Compound & Space group & System & Method & Remark & Result & measured \\
\hline
tetragonal cadmium indium selenide & I-42m & (001)-plane biaxial strain: -2.4% & MACE-MPA-0 (machine-learned potential) & - & E_strain 4.715 meV per atom; average in-plane stress (tensile positive) -1.074 GPa & - \\
BiSbTe2 & P3m1 & -3.6% biaxial strain in the (0001) plane & vdW-DF-cx & doubtful & E_strain 18.47 meV per atom & - \\
tetragonal La2NiS4 & I4/mmm & -3% [001] uniaxial strain, lateral dimensions fixed & DFT-PBE & - & magnetic moment per atom 0.15 μB per atom & - \\
monoclinic InGa5N6 & Cm & (001)-plane biaxial strain: +1% & DFT-PBE & - & m_h* (harmonic average over directions) 0.354 m_e; E_strain 2.185 meV per atom; average in-plane stress (tensile positive) 2.885 GPa & - \\
monoclinic Fe2PtNi & P2/m & (001)-plane biaxial strain: +1.5% & DFT-PBE & - & volume 13.0 Å³ per atom & - \\
hexagonal WPBr & P-6m2 & - & DFT (LDA) & - & volume 17.5 Å³ per atom & - \\
W3TaGeSi7 & Cm & - & DFT-r2SCAN & - & volume 13.9 Å³ per atom & - \\
calcite-type cadmium carbonate & - & (0001) in-plane biaxial strain of +4.5%, no out-of-plane cell relaxation & RPBE & - & electron band mass 0.53 m_e & - \\
MoReS4 & - & sheet, +6% biaxial strain in its plane & DFT-r2SCAN & - & electron work function 4.73 eV & - \\
orthorhombic disilicon dinitride oxide & Cmc2_1 & under uniaxial strain of -2% in the [100] direction & DFT-PBE & - & volume 12.0 Å³ per atom & unstrained Si2N2O (Cmc21): volume 11.82 Å³/atom (diffraction) \\
monoclinic Sr2ZrSnO6 & C2/m & (001) in-plane biaxial strain of +1.5%, no out-of-plane cell relaxation & SevenNet-0 (machine-learned potential) & - & E_strain 6.343 meV per atom; average in-plane stress (tensile positive) 4.690 GPa & - \\
orthorhombic Fe6Co5Ni & Cmmm & (001)-plane biaxial strain: -1% & DFT-r2SCAN & - & electronic DOS in a window of about ±0.4 eV centered on the Fermi energy 0.620 states/eV per atom; electron spin polarization in an energy window around E_F -57.49 %; max. atomic spin moment m_s 3.076 Bohr magnetons; E_strain 1.596 meV per atom; average in-plane stress (tensile positive) -2.247 GPa & - \\